DFT results

| Crystal | Space group | System | Method | Remark | Result | experiment |
|---|---|---|---|---|---|---|
| Fe3Co | P4/mmm | (110) surface | DFT (r2SCAN) | - | surface formation energy 2.8 J/m^2 | - |
| Ag$_{2}$ZrTeO$_{6}$ | R$\bar{3}$ | (11$\bar{2}$3) surface plane | DFT (r2SCAN) | - | valence band maximum below the vacuum level 5.2 eV | - |
| barium uranium oxide (Ba$_{2}$U$_{2}$O$_{7}$) | Imma | gap: own, wavelength: 193, period: 100, width: 30, height: 150 | r2SCAN, with independent particles | - | real part of the film's complex refractive index at 193 nm 2.22; imaginary refractive index k of the film at 193 nm 0.93 | - |
| L21 InCu2Sm | - | - | DFT (r2SCAN) | 4f moments left out | magnetic moment per atom 0.0 μB/atom | - |
| mullite-type Mn2YO5 | - | - | r2SCAN+U | - | E$_{f}$ -2.7 eV atom⁻¹ | - |
| cadmium zinc oxide (CdZn$_{2}$O$_{3}$) | Cc | - | strained cells' stresses (r2SCAN+rVV10) | - | longitudinal elastic constant supplied to AMSET 175 GPa | - |
| Hf-Mo-In compound Hf$_{2}$MoIn | P4/mmm | - | the Boltzmann equation for a metal (r2SCAN, scaled by Ziman's formula, with PBEsol's spin-orbit correction) | - | Ziman resistivity ρ$_{e}$-ph at T = 77 K (r²SCAN plus SOC correction, if any) 5.62 uOhm cm | - |
| Ruddlesden–Popper Sr$_{3}$Sn$_{2}$O$_{7}$ | Cmc2$_{1}$ | - | DFT (r2SCAN) | - | E$_{f}$ -2.6 eV atom⁻¹ | - |
| ScAlCO | P6$_{3}$mc | - | PBEsol, with HSE06's band energies | - | μ$_{W}$ for holes 130 cm²/(V s); μ$_{p}$ in the basal plane of a uniaxial (tetragonal, trigonal or hexagonal) crystal 77 cm²/(V s) | - |
| Rb$_{2}$TeO$_{3}$ | C2/m | - | hybrid DFT (HSE06) | without LO-TO splitting | highest optical phonon frequency at Γ 793 1/cm | - |
| PX-phase PbTiO$_{3}$ | - | - | DFT (r2SCAN) | - | volume 15 A^3/atom | volume 14.65 Å³/atom (293 K, diffraction) |
| Ba-Rh-Zn compound BaRh$_{2}$Zn$_{3}$ | Cmcm | - | DFT (r2SCAN) | - | G-modulus 24 GPa; Young modulus 67 GPa | - |
| magnesium tin antimonide (MgSn$_{2}$Sb$_{2}$) | Cmc2$_{1}$ | - | the Boltzmann equation for a metal (on r2SCAN's electron-phonon coupling, with PBEsol's spin-orbit correction) | - | electron MFP at 300 K (r²SCAN, incl. SOC correction if any) 4.3 nm; r2SCAN electron-phonon resistivity at 300 K, SOC-corrected where applicable 199.86 uOhm cm; r2SCAN resistivity of a square wire of width 8 nm at 300 K, including any spin-orbit correction 172.3 uOhm cm; τ$_{Drude}$ (300 K, r2SCAN, SOC-corrected where applicable) 7.5 fs; resistivity anisotropy ρ$_{max}$/ρ$_{min}$ 3.59; lowest principal resistivity ρ$_{min}$ at 300 K (phonon scattering only) 127.95 uOhm cm | - |
| Ge$_{4}$SeS$_{3}$ | P$\bar{1}$ | - | hybrid DFT (HSE06) | - | theoretical minimum vertical gap between the valence and conduction bands 1.63 eV | - |
| AlSiP$_{3}$ | Pnma | - | DFT (r2SCAN) | - | calculated density 2.76 g/cm³; formation energy with respect to competing phases 12 meV per atom; E$_{coh}$ 4.06 eV atom⁻¹ | - |
| α-Al2O3 | R-3c | - | DD-RSH-CAM | - | theoretical energy gap 10.1 eV | band gap 8.75 eV (α, corundum) |
| tetragonal erbium rhodium silicide (ErRh2Si2) | I4/mmm | - | DFT (r2SCAN) | - | B$_{0}$ 171 GPa | - |
| Pd$_{5}$GeSb | P4/mmm | gap: HSE06 | Meep, on r2SCAN | - | mask-induced best-focus difference between two pitches 6.7 nm; contrast of the reticle's dense line/space pattern 96.6 % | - |
| Bi$_{2}$SbTe$_{3}$ | P$\bar{3}$m1 | - | r2SCAN+D4 | - | volume 35 A^3/atom | - |
| orthorhombic InS | - | - | hybrid DFT (HSE06) | - | theoretical minimum vertical gap between the valence and conduction bands 2.42 eV; theoretical energy gap including spin-orbit interaction 1.81 eV | smallest direct gap 2.58 eV (orthorhombic, single crystal, 10 K, optical absorption), band gap 1.9 eV (single crystal, 300 K, optical measurements) |
| PbAs$_{2}$O$_{6}$ | P$\bar{3}$1m | - | G0W0@r2SCAN | - | G₀W₀ onset energy for fast impact ionization by hot electrons 9.11 eV; theoretical E$_{g}$ (G0W0, as used in the ionization rates) 4.68 eV; fast impact ionisation onset E$_{onset}$ for holes (G₀W₀) 7.9 eV; electron lifetime τ(E$_{c}$ + 15 eV) from G_0W_0 2.07 fs | - |
| Cs2RuCl6 | Fm-3m | - | r2SCAN+rVV10 | - | calculated density 3.72 g/cm³; formation energy with respect to competing phases -99 meV per atom; E$_{coh}$ 3.41 eV atom⁻¹ | - |
| HfNiBe4 | P-6m2 | - | Ziman's formula (on r2SCAN's electron-phonon coupling, with PBEsol's spin-orbit correction) | - | d ln ρ$_{e}$-ph/dT at T = 300 K (r2SCAN, SOC-corrected where applicable) 0.430 % per K | - |
| hafnium tin oxide (Hf$_{3}$SnO$_{8}$) | P2 | - | r2SCANh | - | theoretical minimum vertical gap between the valence and conduction bands 5.49 eV; calculated density 8.96 g/cm³; formation energy with respect to competing phases 34 meV per atom | - |